Computed values

Calculations on the (100) surface of Sr2FeO3Cl (P4/nmm) (7.7 Å film) with DFT-PBEsol (remark: not the ground state) yield a work function of 3.60 eV.
Calculations on the (11-20) face of rhombohedral ordered Cd0.2Hg0.2Zn0.6S (No. 160) (3.9 Å thick film) with PET-OMat-S (machine-learned potential) yield a surface energy of 0.21 J/m².
Calculations on monoclinic AgSe (No. 15) with DFT (LDA) yield a shortest distance between two atoms of 2.530 Å.
With DFT-PBEsol, we obtain for HfZr5N8 (I-4) a formation energy of -1.43 eV per atom.
With PET-MAD-S 1.6 (machine-learned potential), we obtain for a neutral H interstitial in PdTeSe (P3m1) (27-atom cell, from the pure elements) a formation energy of 0.74 eV.
With WC, we obtain for the (1 0 0) face of orthorhombic WTiO4 (No. 51) (3.9 Å thick film) a surface energy of 0.78 J/m².
Calculations on the (1 0 0) face of tetragonal PbSnSe2 (No. 129) (4.3 Å thick film) with DFT-PBEsol yield an ionization potential of 4.70 eV.
With DFT-PBEsol, we obtain for the (1 1 0) face of cubic Al (No. 225) (8.5 Å thick film) a work function of 3.95 eV. Experimentally, it has a work function of 4.06 eV (fcc, (110) face).
Calculations on cubic Nb6PbSi (No. 200) with DFT (LDA) yield a volume of 17.2 Å³ per atom.
Calculations on the (1 0 0) face of stishovite (SiO2) (6.3 Å thick film) with RPBE+D3 yield an electron affinity of 3.96 eV. In the lab, SiO2 (amorphous) shows an electron affinity of 0.9 eV (300 K, approximate).
With DFT-PBEsol, we obtain for monoclinic ordered In0.5Ga0.5P (No. 8) a volume of 22.7 Å³ per atom.
Calculations on B at the C position (B(C)) in trigonal Y2CH2 (No. 164) (1 out of 6) with LDA (VWN) yield a density of states within about 0.4 eV of the Fermi level of 0.339 states/eV per atom.
Calculations on the (10-10) face of trigonal Sc2GaN3 (No. 164) (10.9 Å thick film) with DFT (LDA) (remark: doubtful: it includes the strain energy of another functional's geometry) yield a surface energy of 2.92 J/m².
Calculations on Cl at the N position (Cl(N)) in rhombohedral MoW2N3 (No. 155) (1 out of 12) with DFT-PBEsol (remark: doubtful: it includes the strain energy of another functional's geometry) yield a substitution energy of 5.03 eV.
With HSEsol, we obtain for a sheet of PbSe (Cmcm) (1 layer) an electron affinity of 3.14 eV. In the lab, PbSe (Fm-3m) shows an electron affinity of 4.2 eV.
With MACE-MPA-0 (machine-learned potential), we obtain for a neutral Sn monovacancy (V(Sn)) (site 2 of 2) in trigonal SnSi2 (No. 156) (24-atom cell, Si-rich growth conditions) a formation energy of 2.66 eV.
With revPBE, we obtain for neutral Au on the Mg site (Au(Mg)) in B2 MgAu (No. 221) (32-site supercell) a density of states within about 0.4 eV of the Fermi level of 0.299 states/eV per atom.
Calculations on the (11-20) surface of NaYS2 (R-3m) (6.0 Å film) with DFT-PBE yield an electron affinity of 2.86 eV.
With PBE+D3(BJ), we obtain for an isolated sheet of monoclinic LiInBr2I2 (No. 10) (2-layer) a mean distance to the nearest neighbour of 2.770 Å, a height between the outermost atoms of 10.25 Å and a mean spacing of the layers of 6.629 Å.
With DFT-PBE, we obtain for rhombohedral InAlO3 (No. 161) (remark: doubtful) a hole mass (harmonic mean over directions) of 2.684 m_e.
Calculations on rhombohedral TaTiB2 (No. 166) with SevenNet-l3i5 (machine-learned potential) yield a formation energy of -0.58 eV per atom.
Calculations on trigonal Hf3MoW2C3N3 (No. 157) with DFT-PBEsol yield a density of 13.58 g/cm³, a mean distance to the nearest neighbour of 2.199 Å, a lattice constant a of 5.145 Å, a lattice constant c of 5.746 Å, a mean distance from Mo to its 6 nearest neighbours of 2.181 Å and a mean distance from W to its 6 nearest neighbours of 2.170 Å.
Calculations on monoclinic ordered Zr0.5Ti0.5Cl4 (No. 3) with PBE+D3(BJ) yield a mean distance from Ti to its 6 nearest neighbours of 2.380 Å and a mean distance from Zr to its 6 nearest neighbours of 2.495 Å.
Calculations on the (10-10) face of hexagonal TiCrP (No. 189) (22.2 Å thick film) with DFT-r2SCAN (remark: doubtful) yield a density of states within about 0.2 eV of the Fermi level of 0.595 states/eV per atom.